DFT results

| compound | space group | case | functional | remark | result | expt. |
|---|---|---|---|---|---|---|
| titanium niobium oxide TiNbO4 | Cmmm | (010) surface, 13.6-Å-thick slab | PBE | - | surface energy 0.4 J m⁻² | - |
| sodium lithium manganese chloride Na2Li4MnCl8 | I4/mmm | - | MACE-MPA-0 (machine-learned potential) | - | enthalpy of formation -1.8 eV per atom | - |
| Hf5C3N2 | C2/m | S substituting for C (site 1 of 2), 1 in 9 | PBE | - | DOS within ~0.4 eV of EF 0.230 states/eV per atom | - |
| Li3Cl2I | I4/mmm | (110) surface, 11.0-Å-thick slab | r2SCAN | doubtful | electron affinity 1.0 eV | - |
| rhombohedral CrCl3 | R-3 | sheet, 1 layer | r2SCAN+rVV10 | - | electron affinity 4.8 eV | - |
| Cd5SSe4 | R3m | (11-20) surface, 8.7-Å-thick slab | RPBE | - | electron affinity 4.1 eV | - |
| BiSbSeTe2 | - | Cd_Bi center in a sheet, substituted fraction x = 1/4 | LDA | doubtful | total spin moment per cell 0.021 Bohr magnetons; maximum local spin moment 0.002 Bohr magnetons | - |
| molybdenum ruthenium silicide MoRuSi2 | Pmm2 | - | PET-OMat-S (machine-learned potential) | - | energy relative to the composition-weighted average of RuSi and MoSi in their P-6m2 forms -31.83 meV/atom | - |
| Co-Ag-Cu compound CoAgCu | P2_1/m | (010) surface, 6.7-Å-thick slab | PBE | - | nearest-neighbor distance averaged over all atoms 2.456 angstrom; film thickness (nucleus to nucleus) 5.770 angstrom; smallest interatomic separation 2.246 angstrom | - |
| MgCd2Zn2HgO6 | Cm | - | r2SCAN | doubtful: it includes the strain energy of another functional's geometry | energy relative to the composition-weighted average of MgCd2Zn3O6 and MgCd2Hg3O6 in their Cm forms 1.086 meV/atom | - |
| gallium aluminum nitride GaAl2N3 | P6_3mc | O_N center (next to 1 Al and 3 Ga), doped with 16.7% oxygen | PBE | - | a-axis length 3.159 angstrom; c lattice constant 15.71 angstrom; average distance from the dopant site to its 4 nearest neighbors 2.049 angstrom; volumetric strain based on volume per atom 2.815 % | - |
| TiVGeSi3 | C2 | - | PBE | - | DOS within ~0.2 eV of EF 0.352 states/eV per atom | - |
| AgTiGe | - | (10-10) film, about 12 Å thick (on the ordered crystal's own axes), with Tl for the outermost Ag | PBE | - | nearest-neighbor distance averaged over all atoms 2.645 angstrom; vertical distance between the top and bottom atoms 11.23 angstrom; distance from a substituted site to the nearest host atom in the film 2.918 angstrom | - |
| CuNi2O4 | Fd-3m | neutral Ni vacancy, 28-atom cell, from the pure elements | revTPSS | doubtful: it includes the strain energy of another functional's geometry | formation energy 2.9 eV | - |
| Ga2AlN3 | P3m1 | C substituting for N (site 5 of 6), 16.7% C | PBE+D3(BJ) | doubtful | computed largest gap near EF 0.775 eV | Ga2AlN3 (alloy, P63mc): band gap = 4.09 eV (film, photoluminescence peak) |
| SiGe | Cm | V_Ge× center (next to 2 Ge and 2 Si), 30-atom supercell, Ge-rich conditions | LDA | - | formation energy 3.4 eV | - |